* LuRhAl5 (P4/mmm): DFT (PBE) mass density 5.53 g/cm³, energy relative to the most stable decomposition products 15 meV per atom, cohesive energy per atom 4.46 eV/atom, DOS at EF 0.30 per eV per atom
* YTaO4 (P2/c), temperature: 300: Boltzmann equation in PET-MAD, on a structure that the potential relaxed and DFT didn't coherence (tunnelling) conductivity normalised to total κL at 300 K (BTE, MLIP force constants) 5 %, four-phonon scattering rate normalized to the total rate for heat-carrying phonons at 300 K (BTE with MLP force constants) 3 %, phonon mean free path at 50% cumulative lattice thermal conductivity at 300 K (BTE, machine-learning potential) 25.5 nm
* Mo2MnB4 (Immm): r2SCAN meta-GGA current spin polarization 0.0 %, smallest unscreened plasma frequency for any polarisation direction 2.73 eV, free-carrier plasma frequency along the direction where it is highest 4.25 eV, product of bulk resistivity and electron mean free path 15.5 10⁻¹⁶ Ω m², ρλ along the best axis 9.9 10⁻¹⁶ Ω m², ρ0λ along the worst transport axis 23.6 10⁻¹⁶ Ω m²
* BaHgSn (P6₃/mmc): r2SCAN+rVV10 V/N 33.4 Å^3/atom [measured: volume = 33.17 Å³/atom (diffraction)]
* K₃WO₃(PO₄) (P3m1): r2SCAN meta-GGA magnetic moment per atom 0.00 μB/atom
* SO₂ (Aea2): HSE06 hybrid DFT theoretical energy gap 4.09 eV
* CdAl₂SnSb₄ (I4̄2m): r2SCAN+rVV10 heat of formation -0.14 eV/atom
* Re₂AlB (Cmcm): r2SCAN meta-GGA mass density 14.29 g/cm³, energy relative to the most stable decomposition products 86 meV per atom, cohesive energy per atom 6.51 eV/atom, DOS at EF 0.29 per eV per atom
* ThGeSe (I4/mmm): r2SCAN meta-GGA magnetic moment per atom 0.00 μB/atom
* Li₃NbOCl₅ (Cmmm): r2SCAN+rVV10 V/N 18.4 Å^3/atom
* TeO₃ (Fd3̄m): r2SCAN meta-GGA clamped-ion permittivity ε∞ computed with the r2SCAN functional 3.35
* CaC₂O₂N₂ (R3c): HSE06 hybrid DFT theoretical energy gap 5.42 eV
* Mg₆RhCd₂ (P6̄2m): DFT (PBEsol) V/N 19.8 Å^3/atom
* ZrGe (Fm-3m): DFT (PBEsol) magnetic moment per atom 0.00 μB/atom
* LuRhIn₅ (P4/mmm): DFT (PBEsol) 300 K nanowire resistivity for a square cross section 8 nm on a side 28.0 micro-ohm cm
* Cs₃Pt₂Ge₂Br (F4̄3m): r2SCAN+rVV10 V/N 50.7 Å^3/atom
* Cs4PdGa5 (I4mm): r2SCAN meta-GGA hyperbolic window width ΔE 0.26 eV, metric chroma (C*) 5, L* 75, redness (a*) 3, CIELAB yellow-blue coordinate b* 4, smallest eigenvalue of the plasma frequency tensor 0.68 eV
* LiNbO3-type MgSnO₃: r2SCAN meta-GGA electron effective mass for density of states calculations 0.33 m_e, lightest principal electron mass 0.32 m_e, electron effective mass in the heaviest direction 0.34 m_e, splitting between the lowest and next conduction bands at the conduction band minimum 3.96 eV, density of states effective mass of holes mdh 9.33 m_e, smallest principal effective mass of holes 2.89 m_e
* Rb3PdF5 (P4bm): r2SCAN meta-GGA heat of formation -2.48 eV/atom
* SrSnP₂S₆ (P2₁): r2SCAN+rVV10 theoretical energy gap 2.65 eV
* CuBC4N4 (P-43m): DD-r2SCANH with spin-orbit coupling theoretical energy gap 6.32 eV
* K2InSb2 (Pnma): r2SCAN+rVV10 mass density 3.86 g/cm³, energy relative to the most stable decomposition products 26 meV per atom, cohesive energy per atom 2.52 eV/atom
* Ra2SrI6 (P-62m): r2SCAN+rVV10 lowest optical phonon frequency 41 cm^-1, maximum phonon frequency ω_max 135 cm^-1
* ScRhBi (F4̄3m): r2SCAN+rVV10 V/N 21.7 Å^3/atom